Computed values

formula & space group & system & method & remark & result & lab value \\
\hline
Co$_3$V$_2$Si$_4$ & P$\bar{3}$m1, trigonal & neutral interstitial silicon, 36-atom cell, from the pure elements & GGA-PBEsol & - & ΔE$_f$ -2.05 eV & - \\
Mo2S3Se & C2/m & sheet, 2 layers & PBE+D3(BJ) & - & calculated band-gap energy 1.21 eV & Mo2S3Se (alloy, P63/mmc): optical gap = 1.79 eV (1 layer, photoluminescence) \\
rocksalt scandium mononitride(0 0 1) slab & Fm$\bar{3}$m, cubic & 6.8 Å film & WC & - & surface energy σ 1.36 J m⁻² & - \\
ZnSe & - & (110) film, about 8 Å thick & HSE & - & calculated band-gap energy 3.02 eV & - \\
HfWO$_4$ & P2$_1$, monoclinic & - & GGA-PBEsol & - & bulk modulus 257 GPa & - \\
Ru$_2$Al$_3$ & - & thin (001)-oriented layer, about 7 Å thick, with Co for the outermost Al & GGA-PBE & - & magnetic moment 1.19 μB/atom & - \\
cinnabar cadmium telluride & P3$_1$21, trigonal & manganese dopant on a cadmium site, 8.33% Mn & GGA-PBEsol & - & total spin moment m$_s$ of the cell 5 μB; maximum site-projected spin moment 4.164 μB & - \\
tetragonal BaO2 & I4/mmm & (001) surface, 13.5 Å film & optB86b-vdW & - & valence band maximum below the vacuum level 4.58 eV & - \\
ceria (CeO2) & Fm-3m & (111) surface, 6.2 Å film & GGA-PBEsol & - & surface energy σ 0.80 J m⁻² & CeO2 (Fm-3m): mean surface energy = 1.16 J/m² (surface enthalpy, anhydrous surface, averaged over facets, calorimetry on nanoparticles) \\
ScYAlN$_3$(11$\bar{2}$0) slab & P3m1, trigonal & 4.7 Å film & GGA-PBEsol & doubtful: it includes the strain energy of another functional's geometry & surface energy σ 2.59 J m⁻² & - \\
CaBe$_2$AsP & C2/m, monoclinic & - & GGA-PBE & - & polycrystalline longitudinal sound velocity 6.745 km/s; transverse acoustic velocity v$_T$ in polycrystalline form 4.060 km/s; θ$_D$ from elastic constants 521.2 K & - \\
TiNb$_5$C$_3$N$_3$ & Cm, monoclinic & - & GGA-PBE & - & E$_f$ -0.91 eV atom⁻¹ & - \\
MgCdZnO$_3$(11$\bar{2}$0) slab & P3m1, trigonal & 6.3 Å film & GGA-PBE & - & valence band maximum below the vacuum level 5.16 eV & - \\
monoclinic Ge3SSeTe & Cm & (010) facet, 8.0-Å-thick slab & HSE & - & conduction band minimum below the vacuum level 3.91 eV & - \\
TeSe & C2 & - & PET-OMAD-S+D3(BJ) (machine-learned potential) & doubtful & enthalpy of mixing ΔH$_{mix}$ with respect to pure P3121 tellurium and P3121 selenium -18.34 meV/atom & - \\
Si2CGe & R3m & (11-20) surface, 6.8 Å film & r²SCAN & - & near-Fermi-level density of states (DOS, window half-width ≈ 0.2 eV) 0.220 states/eV per atom & - \\